DFT results

Calculations on SnTiN$_2$Cl$_2$ [Pmm2, #25] with PBE+D3(BJ) yield a volume of 18 Å³/atom.

With DFT-PBEsol, we obtain for inverse spinel cadmium indate [Imma, #74] (-0.75% biaxial strain in the (001) plane) a volume of 14 Å³/atom. In the lab, unstrained CdIn2O4 (Fd-3m) shows a volume of 13.75 Å³/atom (diffraction).

Calculations on nickel(II) sulfide (NiS) [P4$_2$/mmc, #131] with DFT-PBE yield a volume of 16 Å³/atom. Measurements on NiS (R3m) find a volume of 13.96 Å³/atom (diffraction).

With DFT-PBE, we obtain for GeZn$_2$PAs [P4mm, #99] a volume of 21 Å³/atom.